Computed values

DFT (r2SCAN) gives bcc tin [Im3̄m, no. 229] an average volume per atom of 26.8 Å³/atom. In experiments on Sn (I41/amd), the volume is 27.05 Å³/atom (diffraction).
PBE+D3(BJ) gives ordered BiSbSe₁.₅Te₁.₅ [R3m, no. 160] a unit cell dimension a of 4.206 Å, a c of 58.31 Å, a D_calc of 7.146 g/cc, an average nearest-neighbor distance of 2.982 Å, a minimum first-shell distance around Sb of 2.980 Å and a d_max from Sb to its first coordination shell of 3.017 Å.
DFT (r2SCAN) predicts that CuZr [Pm-3m] has an average volume per atom of 17.2 Å³/atom.
PBE+D3(BJ) predicts that Li₂ClF [P4/mmm, no. 123] has an average volume per atom of 12.6 Å³/atom.
SCAN gives ordered Sn₀.₂₅Ge₀.₇₅Se₀.₇₅Te₀.₂₅ [Pm, no. 6] (remark: doubtful: it includes the strain energy of another functional's geometry) a formation energy from the elements of -0.17 eV atom⁻¹.
DFT (r2SCAN) gives HgZn7Te8 [Pm] (-1.5% biaxial strain in the (010) plane) a d_max from Zn to its first coordination shell of 2.663 Å and a strain component in the direction normal to (010) of 1.140 %.
DFT (PBEsol) predicts that wurtzite gallium antimonide has a formation energy from the elements of -0.11 eV atom⁻¹. Experiment gives GaSb (F-43m) a formation enthalpy of -41.8 kJ/mol (298 K).
DFT (PBE) predicts that RbScRu₂O₆ [P4/mmm, no. 123] has an average volume per atom of 11.9 Å³/atom.
vdW-DF-cx predicts that ZnSnO₂ [P4mm, no. 99] (remark: doubtful) has a CBM effective mass of 0.32 mₑ.
DFT (PBE) predicts that MoGeSi [I4mm, no. 107] (+3% uniaxial strain along [110]) has an E_strained − E_unstrained of 13.85 meV atom⁻¹ and a stress along the uniaxial loading direction (positive for tension) of 10.09 GPa.
optB88-vdW predicts that a 2D form of CoCrS₂I₂ (on the lattice of CoCrS2Br2) has a magnetization M of 0.49 μ_B/atom.
DFT (PBE) gives CdZnTe2 [P-4m2] (+2.4% biaxial strain in the (110) plane) a CBM effective mass of 0.07 mₑ.